First-principles data

Q: What does TM give for ZrTiCu (P4/nmm) (remark: doubtful: it includes the strain energy of another functional's geometry)?
A: The formation enthalpy is -0.10 eV/atom.

Q: What does DFT (r2SCAN) give for ordered Cd0.5Zn0.5SnAs2 (No. 82)?
A: The formation enthalpy is -0.23 eV/atom.

Q: What does hybrid DFT (HSE06) give for Ti4TaNb3Ru8 (R-3m)?
A: The formation enthalpy is -0.69 eV/atom.

Task: estimate the DFT (PBEsol) result for InAgSe2O8 (No. 12).
Answer: formation enthalpy -0.78 eV/atom

Task: estimate the PET-OMat-S (machine-learned potential) result for ordered CaAuP0.5Sb0.5 (No. 156).
Answer: formation enthalpy -0.80 eV/atom

Task: estimate the DFT (LDA) result for the Ag-Ga-Al compound Ag2GaAl4 (No. 166) (remark: doubtful: it includes the strain energy of another functional's geometry).
Answer: formation enthalpy -0.05 eV/atom

Q: What does MACE-MPA-0+D3(BJ) (machine-learned potential) give for a sheet of AlIn2Se3 (P1) (1 layer)?
A: The formation enthalpy is -0.51 eV/atom.

Task: estimate the DFT (PBEsol) result for the Nb-Ru compound Nb5Ru3 (No. 123).
Answer: formation enthalpy -0.15 eV/atom

Q: What does DFT (PBEsol) give for Ga6Y2As7N (No. 38)?
A: The formation enthalpy is -0.37 eV/atom.

Q: What does r²SCAN+D3(BJ) give for Li4H16AsP3C4O12 (P1)?
A: The formation enthalpy is -1.27 eV/atom.

Q: What does DFT (r2SCAN) give for TiAg4SiTe6 (No. 8)?
A: The formation enthalpy is -0.23 eV/atom.

Q: What does rev-vdW-DF2 give for Ti4IrRh (P4/mmm) (remark: doubtful: it includes the strain energy of another functional's geometry)?
A: The formation enthalpy is -0.68 eV/atom.

Q: What does optPBE-vdW give for yttrium iridium oxide (Y5Ir2O12) (No. 12) (remark: doubtful: it includes the strain energy of another functional's geometry)?
A: The formation enthalpy is -2.85 eV/atom.

Task: estimate the hybrid DFT (HSE06) result for the Mg-Y-Cu compound Mg2YCu9 (No. 166).
Answer: formation enthalpy -0.16 eV/atom

Task: estimate the DFT (PBEsol) result for ordered Sr2SnSb1.5P0.5 (No. 8).
Answer: formation enthalpy -0.75 eV/atom

Q: What does DFT (PBEsol) give for barium strontium tin sulfide (Ba2Sr2SnS5) (No. 8)?
A: The formation enthalpy is -1.80 eV/atom.

Q: What does r²SCAN+D3(BJ) give for zirconium sulfide (ZrS3) (No. 11)?
A: The formation enthalpy is -1.52 eV/atom.
In experiments on ZrS3 (P21/m), the formation enthalpy is -619.8 kJ/mol (powder, assessed value from Chemical Thermodynamics of Zirconium).

Q: What does PBEsol+D3(BJ) give for the Cu-Al compound Cu2Al (No. 164) (remark: doubtful: it includes the strain energy of another functional's geometry)?
A: The formation enthalpy is -0.20 eV/atom.
When Cu2Al (phase not stated) is measured, the formation enthalpy is -16.5 kcal/mol (298 K).

Task: estimate the BEEF-vdW result for Cd4Mg3ZnS2Te6 (Cm) (remark: doubtful: it includes the strain energy of another functional's geometry).
Answer: formation enthalpy -0.68 eV/atom

Task: estimate the DFT (r2SCAN) result for Na6Rb3SbAs2O12 (No. 23).
Answer: formation enthalpy -1.86 eV/atom

Q: What does DFT (r2SCAN) give for zirconium nickel silicide (ZrNiSi) (No. 129)?
A: The formation enthalpy is -0.90 eV/atom.

Task: estimate the MS-PBEl result for the Sr-Nb-Ir compound SrNbIr (No. 129) (remark: doubtful: it includes the strain energy of another functional's geometry).
Answer: formation enthalpy -0.27 eV/atom

Task: estimate the DFT (PBEsol) result for Hf2NiGeSi (C2/m).
Answer: formation enthalpy -0.87 eV/atom

Q: What does r²SCAN+SOC give for Zn3Cd3S4Se2 (No. 5) (remark: doubtful: it includes the strain energy of another functional's geometry)?
A: The formation enthalpy is -0.85 eV/atom.